Calculated properties

Crystal, Space group, System, Functional, Mean atomic volume [Å³ per atom], experimental value
CdHgZnSe3, #156, -, GGA-PBE, 28.0, -
Mn6PtNiN2, #123, -1.2% (001) biaxial strain, PET-OMat-S (machine-learned potential), 11.6, -
hcp Rh, P63/mmc, -, TPSS, 13.9, Rh (Fm-3m): volume = 13.75 Å³/atom (diffraction)
Ti5VO10, Amm2, -, CHGNet 0.3.0 (machine-learned potential), 11.9, -
germanium disulfide, #180, -, GGA-PBE, 30.3, GeS2 (I-42d): volume = 22.88 Å³/atom (diffraction)
ordered AlP0.5As0.5, #160, -, GGA-PBEsol, 21.7, -
wurtzite beryllium sulfide, -, -, GGA-PBE, 14.5, -
In2SbBi, P4mm, -, r2SCAN+rVV10, 29.8, -